Computed values

crystal & symmetry & case & method & remark & result & experiment \\
\hline
CdCr2S4 thiospinel & - & - & r2SCAN meta-GGA & - & largest spin moment on one atom 2.806 μB & ordered moment 3 μB (normal cubic spinel, single crystal, for Cr, 2 K, SQUID magnetometry) \\
WMoSe3Te & C2/m & - & rev-vdW-DF2 & - & energy of formation -0.5 eV/atom & - \\
hafnium zirconium sulfide HfZrS4 & - & neutral Hf-on-Zr antisite in a sheet, 36-atom cell & DFT (PBEsol) & - & height between the outermost atoms 2.898 Å; mean outward shift of the defect site's first shell of neighbours -0.021 Å; largest shift of a host atom 0.022 Å & - \\
intermetallic PtHgIn & P42/mmc & - & DFT (PBE) & doubtful: it includes the strain energy of another functional's geometry & energy of formation -0.2 eV/atom & - \\
Mg2Cd2HgTe3Se2 & C2 & - & vdW-DF-cx & - & hole mass (harmonic mean over directions) 0.251 m_e & - \\
GeSc2SeTe3 & Imm2 & (010) surface, 11.6 Å film & DFT (PBEsol) & - & theoretical smallest direct gap 0.660 eV & - \\
PbSnS2 & Pmm2 & - & DFT-LDA & - & volume 24 Å³/atom & - \\
intermetallic Fe3CoPdNi & Amm2 & (010) face, 3.6 Å film & DFT (PBEsol) & - & density of states within about 0.2 eV of the Fermi level 1.089 states/eV per atom; spin polarisation near the Fermi level -64.04 %; largest spin moment on one atom 2.908 μB & - \\
cubic perovskite SrTiO3 & - & Ga-for-Ti substitution, 1 in 8 & DFT (PBEsol) & doubtful & net spin moment of the cell 0.238 μB; largest spin moment on one atom 0.019 μB & - \\
Au & - & film, in (110) orientation,, about 13 Å thick, with Ag for the outermost Au & DFT (PBEsol) & - & mean distance to the nearest neighbour 2.825 Å; height between the outermost atoms 11.34 Å; distance from a replaced site to the nearest atom of the rest of the film 2.800 Å & - \\
rhombohedral perovskite KNbO3 & - & Mg-for-K substitution, 1 in 7 & PET-OMat-S (machine-learned potential) & - & substitution energy 0.5 eV & - \\
MoSTe & R3m & 2D form, 3 layers & PBE+D3(BJ) & doubtful & work function 3.4 eV & - \\